Simulation summary

Mn2CoNi (space group Pmmm) / DFT (PBEsol) / density of states within about 0.4 eV of the Fermi level 1.315 states/eV per atom / largest spin moment on one atom 2.445 μB
L12 LaTl3 / r2SCAN meta-GGA / elastic constant C44 25.72 GPa / Poisson's ratio (Hill average) 0.312 / longitudinal speed of sound in a polycrystal 2.715 km/s / transverse speed of sound in a polycrystal 1.419 km/s / elastic Debye temperature 154.5 K
orthorhombic CdHgPCl (space group Pmm2, #25), biaxially strained by +2.4% in the (010) plane / DFT (PBE) / longest distance from Hg to its first shell of neighbours 2.438 Å / strain normal to the (010) plane -0.607 %
orthorhombic intermetallic SrHfPt2Ga2 (space group Imm2, #44), pressurized to 0.5 GPa / r2SCAN meta-GGA / calculated band gap 0.00 eV
monoclinic NbTiO4 (niobium titanium oxide) (space group P21/c, #14) / DFT (PBEsol) / formation energy -2.88 eV per atom
monoclinic InGa2Al2As5 (indium gallium aluminum arsenide) (space group Cm, #8), [010] axis strained uniaxially by -1% / DFT (PBEsol) / electron effective mass 0.04 electron masses
tetragonal intermetallic Mn2AuZn (space group P4/mmm, #123), uniaxially strained by +2% along [110], zero transverse strain / DFT (PBEsol) / mean distance to the nearest neighbour 2.634 Å / shortest distance from Mn to its first shell of neighbours 2.612 Å / longest distance from Mn to its first shell of neighbours 3.202 Å
zinc-blende CdTe (space group F-43m, #216), [111] axis strained uniaxially by -1.5% / DFT-LDA / calculated band gap 0.65 eV; vs experiment: unstrained CdTe (F-43m): band gap 1.51 eV (single crystal, 300 K, optical absorption)
monoclinic intermetallic Ga2Al3 (space group C2/m, #12), biaxially strained by -2.4% in the (001) plane / DFT (PBE) / density of states within about 0.2 eV of the Fermi level 0.411 states/eV per atom / mean in-plane stress, positive in tension -1.912 GPa
tetragonal CdMgZn2Se4 (cadmium magnesium zinc selenide) (space group P-42m, #111), biaxially strained by +0.8% in the (110) plane / DFT (PBEsol) / electron effective mass 0.10 electron masses
monoclinic Cu2ScAlO4 (copper scandium aluminum oxide) (space group C2/m, #12) / DFT (PBE) / lowest optical phonon at the zone centre (negative if imaginary) 92.32 cm⁻¹
trigonal Sn2GeTe3 (space group P-3m1, #164), biaxially strained by +2% in the (11-20) plane / r2SCAN meta-GGA / mean in-plane stress, positive in tension 1.854 GPa